Computed values

| Compound | Symmetry | System | Functional | Remark | Theoretical bandgap energy [eV] | experiment |
|---|---|---|---|---|---|---|
| Sn2Si3C4Ge | P3m1 | +1% uniaxial deformation along [11-20], cell otherwise fixed | r2SCAN meta-GGA | - | 0.00 | - |
| CsICl2 | P63/mmc | - | r²SCANh+SOC | - | 3.21 | - |
| In3Ga3As4Bi2 | P3m1 | constrained to the In3Ga3As4Sb2 lattice | vdW-DF-cx | - | 0.00 | - |
| ZnIn2SiO6 | R3 | - | HISS | - | 4.73 | - |
| Bi3SbS4Br4 | P1 | +2.4% biaxial strain parallel to (100), zero out-of-plane strain | B1WC | - | 2.23 | - |
| Ba4B2O6BrCl | P3m1 | - | LAK | - | 3.60 | - |
| AlGaSeS | Pm | - | SCAN+rVV10 | doubtful: the cell isn't fully relaxed | 1.66 | - |
| Al3Cu2 | I4/mmm | at 4 GPa | HSE06 hybrid DFT | - | 0.00 | - |
| ordered BaSe0.5Te0.5 | R-3m | constrained to the Pb2SeTe lattice | HSE06 hybrid DFT | - | 1.72 | - |
| BaYCuSe3 | Cmcm | biaxially strained by -1% in the (001) plane | r²SCAN-L | - | 1.13 | - |
| Cs2SrCaH6 | Fm-3m | - | vdW-DF2 | - | 3.20 | - |
| RuWO4 | I41md | - | HSE12s | - | 1.15 | - |
| K2Te5 | C2/m | - | DFT (PBEsol) | - | 0.00 | - |
| GeMo2SiSb2 | P-4m2 | - | HSE06 hybrid DFT | - | 0.00 | - |
| boron monoselenide | P-3m1 | constrained to the BS lattice | PBEsol+D3(BJ) | - | 1.14 | - |
| CaPd3B | P4mm | - | mBEEF | - | 0.00 | - |
| In2CuO4 | P4/ncc | - | r²SCAN+D3(BJ)-ATM | not the ground state | 0.26 | - |
| RhAl3 | C2/c | - | HISS | - | 0.00 | - |
| Y2AlN3 | Immm | biaxially strained by +0.8% in the (010) plane | DFT-LDA | - | 0.44 | - |
| HfZrNbTe6 | P3m1 | biaxially strained by -0.8% in the (0001) plane | HSE06 hybrid DFT | - | 0.00 | - |
| Sr4NiPtCu2P4 | Imm2 | +2% biaxial strain parallel to (001), zero out-of-plane strain | HSE06 hybrid DFT | - | 0.00 | - |
| LiAgPb2I6 | R3 | - | DSH | - | 3.55 | - |
| zinc-blende Si0.5Ge0.5 | F-43m | - | MS2 | - | 0.96 | Si0.5Ge0.5 (alloy, amorphous): optical gap 1.43 eV (film, hydrogenated a-Si,Ge:H, about 50 at.% Ge, magnetron sputtered, Tauc plot) |
| In3B2As5 | R3m | - | optB86b-vdW | - | 0.00 | - |
| Sr2Pt2Al | Immm | - | DFT-LDA | - | 0.00 | - |
| rock-salt NaBr | Fm-3m | +1.12% shear strain between [110] and [001] | WC | - | 4.03 | unstrained NaBr (Fm-3m): band gap 7.1 eV |
| SrSbBiO6 | P312 | - | HSE06 hybrid DFT | - | 3.31 | - |
| sodium indate | P63/mmc | - | HSE06 hybrid DFT | - | 3.50 | NaInO2 (rhombohedral delafossite, R-3m): band gap 3.9 eV (powder, diffuse reflectance spectroscopy) |
| YSH | P63/mmc | -2% biaxial strain in the (11-20) plane | HSE06 hybrid DFT | - | 2.72 | - |
| Sr2Pd3Ge | R-3m | - | HISS | - | 0.00 | - |
| MgZn2C3N6 | C2/m | - | DD-RSH-CAM | - | 4.97 | - |
| ordered In0.5Ga0.5N | I-42d | +1% biaxial strain parallel to (001), zero out-of-plane strain | HSE06 hybrid DFT | - | 1.37 | In0.5Ga0.5N (alloy, wurtzite, P63mc): band gap 1.75 eV (film, 295 K, optical absorption) |